{"formula": "GeSi2", "sg": "P3m1", "xc": "PBEsol+SOC", "remark": "doubtful: it includes the strain energy of another functional's geometry", "formation energy [eV per atom]": 0.0}
{"formula": "MgCdSi2P4", "sg": "I-4", "xc": "r2SCAN", "volume [Å³ per atom]": 21}
{"formula": "Sn3Ge2SiN8", "sg": "R3m", "case": "pressurized to 1.5 GPa", "xc": "r2SCAN", "computed smallest direct gap [eV]": 1.188}
{"formula": "yttrium gallium aluminum nitride (YGaAl3N5)", "sg": "Imm2", "xc": "PET-OMat-S (machine-learned potential)", "remark": "without LO-TO splitting", "highest zone-center phonon [cm⁻¹]": 765}
{"formula": "Ta3Ni", "sg": "Pm-3n", "xc": "r²SCAN+rVV10", "density of states within about 0.2 eV of the Fermi level [states/eV per atom]": 0.921}
{"formula": "AlSbO4", "sg": "P2_1", "xc": "PBEsol", "remark": "without LO-TO splitting", "highest zone-center phonon [cm⁻¹]": 1013}
{"formula": "V2CuGa", "sg": "P4/mmm", "xc": "PBEsol", "density of states within about 0.2 eV of the Fermi level [states/eV per atom]": 0.887, "mean Fermi velocity [10⁵ m/s]": 3.135, "Drude plasma energy (mean over directions) [eV]": 5.032, "Drude plasma energy (in the basal plane) [eV]": 5.647, "Drude plasma energy (along c) [eV]": 3.492, "resistivity times mean free path, ρλ (mean over directions) [10⁻¹⁶ Ω m²]": 7.797}
{"formula": "bismuth telluride (BiTe)", "sg": "Fm-3m", "case": "in the unit cell of InTe", "xc": "PBEsol", "remark": "without LO-TO splitting", "highest zone-center phonon [cm⁻¹]": 137, "measured": "BiTe (P-3m1): highest zone-centre phonon = 128 cm⁻¹ (film, Raman at room temperature)"}
{"formula": "praseodymium rhodium silicide (PrRhSi)", "sg": "P4/nmm", "xc": "HSE06", "magnetic moment [μB per atom]": 0.8}
{"formula": "hafnium tungsten titanium carbide (HfWTi2C4)", "sg": "Pmmm", "xc": "HSE06", "formation energy [eV per atom]": -0.8}
{"formula": "Bi4Se3STe2", "sg": "Pm", "xc": "OFR2", "remark": "doubtful: it includes the strain energy of another functional's geometry", "energy of mixing from Bi2Se2Te and Bi2S2Te in the R-3m structure [meV/atom]": 0.414}
{"formula": "Ba2ZnGa", "sg": "P4/mmm", "xc": "r2SCAN", "density of states within about 0.2 eV of the Fermi level [states/eV per atom]": 0.736, "mean Fermi velocity [10⁵ m/s]": 4.130, "Drude plasma energy (mean over directions) [eV]": 3.693, "Drude plasma energy (in the basal plane) [eV]": 3.252, "Drude plasma energy (along c) [eV]": 4.446, "resistivity times mean free path, ρλ (mean over directions) [10⁻¹⁶ Ω m²]": 19.92}
{"formula": "W-Ru-Co-Ni compound WRuCoNi", "sg": "Pmmm", "xc": "r²SCAN+rVV10", "density of states within about 0.2 eV of the Fermi level [states/eV per atom]": 0.603, "mean Fermi velocity [10⁵ m/s]": 3.606, "spin polarisation near the Fermi level [%]": 21.23, "largest spin moment on one atom [μB]": 1.192}
{"formula": "Ga2CuAgTe3S", "sg": "Cm", "case": "+3% equibiaxial strain in (001)", "xc": "PBEsol", "lowest optical phonon at the zone centre (negative if imaginary) [cm⁻¹]": 43.81}
{"formula": "cubic CaGeO3 perovskite", "sg": "Pm-3m", "xc": "rigid-ion Morse (force field)", "volume [Å³ per atom]": 11, "measured": "CaGeO3 (Pnma): volume = 10.32 Å³/atom (diffraction)"}
{"formula": "Co-Rh-Al compound CoRh4Al5", "sg": "P4/m", "xc": "r2SCAN", "resistivity from phonons at 300 K (in the basal plane) [μΩ cm]": 5.605, "resistivity from phonons at 300 K (along c) [μΩ cm]": 5.425, "electron-phonon coupling constant λ": 0.100, "electrons' mean free path at 300 K [nm]": 52.14}
{"formula": "Ti-Co-Cu compound Ti4Co3Cu", "sg": "Pmmm", "xc": "r²SCAN+rVV10", "remark": "doubtful", "magnetic moment [μB per atom]": 0.2}
{"formula": "magnesium zinc oxide (Mg3ZnO4)", "sg": "Pmmm", "case": "-1.2% equibiaxial strain in (001)", "xc": "PET-OMAD-S (machine-learned potential)", "mean lattice thermal conductivity at 300 K [W/(m K)]": 19.30, "mean lattice thermal conductivity at 300 K with a single isotope of each element [W/(m K)]": 20.05}
{"formula": "Zn3TeS2", "sg": "I212121", "case": "+3% biaxial strain in the (001) plane, other dimensions held", "xc": "r2SCAN", "lowest optical phonon at the zone centre (negative if imaginary) [cm⁻¹]": 52.10, "mean electronic relative permittivity": 8.459, "long-wavelength refractive index (mean over directions)": 2.909}
{"formula": "Zn8SeTe7", "sg": "P-42m", "xc": "PBEsol", "elastic Debye temperature [K]": 229.4}
{"formula": "Ta-Rh-Ru compound TaRhRu", "sg": "P6_3/mmc", "xc": "HSE06", "volume [Å³ per atom]": 15}
{"formula": "CdZnCsBO3Cl2", "sg": "R3", "xc": "r²SCAN+D3(BJ)", "hole mass (harmonic mean over directions) [m_e]": 2.434, "highest zone-centre vibration of the computed cell [cm⁻¹]": 1253, "energy of mixing from CsZn2BO3Cl2 and CsCd2BO3Cl2 in the R32 structure [meV/atom]": -1.892}
{"formula": "Li3PTeSe3", "sg": "Cm", "case": "+0.75% equibiaxial strain in (100)", "xc": "r2SCAN", "remark": "without LO-TO splitting", "highest zone-center phonon [cm⁻¹]": 422}
{"formula": "Pt-Pd-Al compound PtPd2Al", "sg": "I4/mcm", "xc": "EAM (force field)", "remark": "doubtful", "volume [Å³ per atom]": 15}